{"formula": "tetragonal AlMg4Pt5", "sg": "P4/mmm, #123", "xc": "r²SCAN+SOC", "density of electronic states g(E) within roughly 0.4 eV on either side of the Fermi level [states/eV per atom]": 0.239}
{"formula": "Li5ReN4", "sg": "Pmmn", "case": "(010) surface, 10.0 Å film", "xc": "PBEsol", "electron affinity (EA) [eV]": 1.6}
{"formula": "MnCoGa", "sg": "I4mm", "case": "(110) surface, 6.3 Å film", "xc": "r2SCAN", "density of electronic states g(E) within roughly 0.2 eV on either side of the Fermi level [states/eV per atom]": 0.393, "DOS spin polarization near EF [%]": -17.89, "maximum site-projected spin moment [μB]": 3.825}
{"formula": "4H-zinc sulfide", "case": "Sn(Zn) defect (site 2 of 2), substituted fraction x = 1/16", "xc": "r²SCAN+rVV10", "substitution energy [eV]": 2.7}
{"formula": "L12 FePd3", "sg": "Pm-3m", "xc": "TM", "remark": "doubtful", "mean magnitude of the group velocity on the Fermi surface [10⁵ m/s]": 3.020}
{"formula": "orthorhombic BaPdZn2(001)", "sg": "Cmcm, #63", "case": "3.8 Å thick film", "xc": "MACE-MPA-0 (machine-learned potential)", "surface energy per unit area [J m-2]": 0.7}
{"formula": "CaB2C2", "sg": "I4/mcm", "case": "(100) surface, 5.3 Å film", "xc": "HSE06", "calculated bandgap energy [eV]": 2.6}
{"formula": "RuS", "sg": "P4/nmm", "case": "sheet, 1 layer", "xc": "rVV10", "work function φ [eV]": 4.8}
{"formula": "Mg5Ag6Al", "sg": "C2/m", "case": "Mn substituting for Mg (site 3 of 3), 1 in 10", "xc": "PBEsol", "substitution energy [eV]": 1.4}
{"formula": "monoclinic Ag2CdS3SeSi", "sg": "Cm, #8", "xc": "PBEsol", "remark": "without LO-TO splitting", "highest phonon wavenumber at q = 0 (without LO–TO splitting) [1/cm]": 491}
{"formula": "tetragonal NiOTe", "sg": "P4/nmm, #129", "xc": "vdW-DF3-opt2", "density of electronic states g(E) within roughly 0.4 eV on either side of the Fermi level [states/eV per atom]": 0.759}
{"formula": "rhombohedral As2GeTe4", "sg": "R-3m, #166", "xc": "GW (G0W0 from r²SCAN)", "calculated largest Eg near the Fermi energy [eV]": 0.475, "calculated HOMO-LUMO gap [eV]": 0.475}
{"formula": "tetragonal In2NiTe4", "sg": "I-4, #82", "case": "I(Te) defect, substituted fraction x = 1/20", "xc": "r2SCAN", "lattice constant a [Å]": 6.122, "cell length c [Å]": 12.48, "relative change in volume per atom [%]": 4.067}
{"formula": "rhombohedral AgAlAu4Mg2(11-20)", "sg": "R-3m, #166", "case": "9.1 Å thick film", "xc": "HSEsol", "work function φ [eV]": 4.5}
{"formula": "α-quartz GeO2", "sg": "P3121", "measured": "volume 13.54 Å³/atom (298 K, diffraction)", "xc": "PBEsol", "average volume per atom [Å^3/atom]": 14}
{"formula": "tetragonal AlPt3", "sg": "P4/mbm, #127", "xc": "r²SCAN+D3(BJ)", "density of electronic states g(E) within roughly 0.4 eV on either side of the Fermi level [states/eV per atom]": 0.507}
{"formula": "orthorhombic CoFeRh4", "sg": "Pmmm, #47", "case": "V(Rh)^{0} defect (next to 4 Co and 8 Rh), supercell of 48 atoms", "xc": "r2SCAN", "average nearest-neighbor outward relaxation at the defect site [Å]": -0.032, "maximum change in position of a host atom [Å]": 0.052}
{"formula": "rhombohedral CdHg3Te4", "sg": "R3m, #160", "case": "In(Hg) defect (site 2 of 3), substituted fraction x = 1/12", "xc": "LDA", "remark": "doubtful: it includes the strain energy of another functional's geometry", "substitution energy [eV]": 0.1}
{"formula": "tetragonal CaCo2Si2(100)", "sg": "I4/mmm, #139", "case": "7.7 Å thick film", "xc": "HSEsol", "calculated bandgap energy [eV]": 0.0}
{"formula": "orthorhombic Pb3S4Sn", "sg": "Amm2, #38", "case": "Br(S) defect (next to 3 Pb and 2 Sn), substituted fraction x = 1/12", "xc": "rev-vdW-DF2", "substitution energy [eV]": 0.0}
{"formula": "monoclinic Ag3Au9Mg2Pd2", "sg": "C2, #5", "xc": "PET-OMat-S (machine-learned potential)", "ΔHf [eV/atom]": -0.3}
{"formula": "GaSbSe2Te", "case": "As(Se) defect (2-fold site) in a sheet, substituted fraction x = 1/8", "xc": "LDA", "remark": "doubtful: the cells may differ in a second way, such as a distortion that only some of them made, so their differences needn't come from the stated change", "work function φ [eV]": 5.6}
{"formula": "rhombohedral Al3As6Ga4Sb", "sg": "R3m, #160", "case": "Ge(Ga) defect (site 1 of 4), substituted fraction x = 1/12", "xc": "optPBE-vdW", "remark": "doubtful", "net magnetic moment of the simulation cell (spin only) [μB]": 0.320, "maximum site-projected spin moment [μB]": 0.042}
{"formula": "tetragonal BaPRu", "sg": "P4/nmm, #129", "xc": "HSEsol+SOC", "calculated bandgap energy [eV]": 0.0}